cubic Sc2O3
functional: r2SCAN0
optical permittivity ε_opt: 3.75
observed: electronic permittivity = 4 (from n squared)

ErSi (Cmcm)
functional: r2SCAN+D4
average volume per atom: 21 Å³/atom
observed: volume = 20.49 Å³/atom (diffraction)